{"compound": "Pd4BaGe4", "space_group": "I4/m", "method": "PBEsol", "electronic density of states near the Fermi level (within about 0.2 eV) [states/eV per atom]": 0.307}
{"compound": "NiCo4Fe3B4", "space_group": "Cmm2", "system": "neutral nickel-on-iron antisite defect (next to 4 B, 8 Co, 2 Fe and 1 Ni), 36 atoms/cell", "method": "r²SCAN", "electronic density of states near the Fermi level (within about 0.4 eV) [states/eV per atom]": 0.547, "spin polarization ratio near the Fermi energy [%]": -52.35, "total magnetic moment per cell [μB]": 36.09, "highest spin moment of any atom [μB]": 2.600}
{"compound": "TiCoSi", "space_group": "P21/m", "method": "vdW-DF2", "theoretical VBM–CBM gap [eV]": 0.00}
{"compound": "rutile GeO2", "space_group": "P42/mnm", "method": "rSCAN", "theoretical VBM–CBM gap [eV]": 2.37, "lab value": "band gap = 4.68 eV (rutile, 10 K, optical absorption)"}
{"compound": "Ge6SiC", "space_group": "P1", "system": "neutral C vacancy, 32-atom cell", "method": "PBEsol", "average outward displacement of the defect's nearest neighbors [Å]": -0.141, "maximum atomic displacement in the host lattice [Å]": 1.495}
{"compound": "orthorhombic YLaO3", "space_group": "Pnma", "system": "(100) surface, t_film = 6.0 Å", "method": "r²SCAN", "surface energy per unit area [J m-2]": 1.13}
{"compound": "VMo3TeSSe6", "space_group": "Pm", "method": "r²SCAN", "remark": "doubtful: it includes the strain energy of another functional's geometry", "alloy formation enthalpy from the Pm parent compounds Mo3VS2Se6 and Mo3VTe2Se6 [meV per atom]": -8.593}
{"compound": "AgTeCl3F3", "space_group": "Fmm2", "method": "r²SCAN-L", "remark": "doubtful: it includes the strain energy of another functional's geometry", "alloy formation enthalpy from the Fm-3m parent compounds AgTeF6 and AgTeCl6 [meV per atom]": -3.153}
{"compound": "BaLa2O2", "space_group": "I4/mmm", "system": "(101) surface, 12.2 Å film", "method": "PBEsol", "work function Φ [eV]": 2.30}
{"compound": "PdNi4Ru", "space_group": "P4/mmm", "method": "PBEsol", "remark": "doubtful", "net spin moment [Bohr magnetons per atom]": 0.20}
{"compound": "NiHf3Si3", "space_group": "C2/m", "system": "substitutional germanium impurity at the silicon site (next to 7 Hf, 1 Ni and 1 Si), on 1 of 18 sublattice sites", "method": "HSE06", "remark": "doubtful: it includes the strain energy of another functional's geometry", "substitutional energy [eV]": 0.37}
{"compound": "SrPtGa3", "space_group": "Cmcm", "system": "(100) surface, 12.6 Å film", "method": "PBEsol", "remark": "doubtful", "electronic density of states near the Fermi level (within about 0.2 eV) [states/eV per atom]": 0.382}
{"compound": "In3PdMg12", "space_group": "P4/mmm", "system": "substitutional calcium impurity at the magnesium site (site 1 of 5), 4.17% Ca-doped", "method": "PBEsol", "electronic density of states near the Fermi level (within about 0.4 eV) [states/eV per atom]": 0.436}
{"compound": "EuBrI", "space_group": "Pnma", "system": "neutral iodine monovacancy, supercell size: 24 atoms, reference: pure elements", "method": "r²SCAN", "remark": "doubtful: it includes the strain energy of another functional's geometry", "defect formation enthalpy ΔHf [eV]": 3.61}
{"compound": "Cs3Cl2Br", "space_group": "P-3m1", "method": "r²SCAN", "theoretical direct gap Eg,dir [eV]": 5.093}
{"compound": "MoTi3N2", "space_group": "C2/m", "system": "(100) surface, t_film = 12.7 Å", "method": "PBEsol", "surface energy per unit area [J m-2]": 1.96}
{"compound": "AlCu2Ag", "space_group": "P4mm", "system": "(110) surface, t_film = 6.5 Å", "method": "r²SCAN+D3(BJ)+SOC", "remark": "doubtful: the k-mesh, or the interpolation on it, may be too coarse", "electronic density of states near the Fermi level (within about 0.2 eV) [states/eV per atom]": 0.303}
{"compound": "Ta2BaAs2O11", "space_group": "R-3m", "system": "substitutional niobium impurity at the tantalum site, 12.5% Nb-doped", "method": "HSEsol", "theoretical widest DOS gap near the Fermi level EF [eV]": 4.296, "theoretical E_gap (HOMO-LUMO) [eV]": 4.296}
{"compound": "Ni3Ba", "space_group": "P63/mmc", "system": "substitutional strontium impurity at the barium site, on 1 of 8 sublattice sites", "method": "PBEsol", "substitutional energy [eV]": -0.03}
{"compound": "Hg3STe2", "space_group": "Cmc21", "system": "(100) surface, t_film = 6.7 Å", "method": "SG4", "remark": "doubtful: it includes the strain energy of another functional's geometry", "surface energy per unit area [J m-2]": 0.14}
{"compound": "1T-PtS2", "space_group": "P-3m1", "system": "substitutional gallium impurity at the platinum site, on 1 of 9 sublattice sites", "method": "OFR2", "theoretical widest DOS gap near the Fermi level EF [eV]": 0.596, "theoretical E_gap (HOMO-LUMO) [eV]": 0.000, "lab value": "undoped PtS2 (P-3m1): band gap = 0.95 eV (layer-type structure)"}
{"compound": "TaZrScO6", "space_group": "P42nm", "method": "HSE06", "average volume per atom [Å³/atom]": 12.1}
{"compound": "Al3NiCa3Si2", "space_group": "P-62m", "method": "PET-OMat-S (machine-learned potential)", "stiffness matrix element C44 [GPa]": 71.50, "VRH Poisson's ratio": 0.178, "speed of sound (longitudinal, polycrystalline) [km s⁻¹]": 6.960, "polycrystalline transverse sound velocity [km s⁻¹]": 4.355, "Debye temperature from elastic constants [K]": 529.1}
{"compound": "Pt2Pd", "space_group": "I4/mmm", "system": "(110) surface, 5.9 Å film", "method": "HSE06", "theoretical VBM–CBM gap [eV]": 0.00}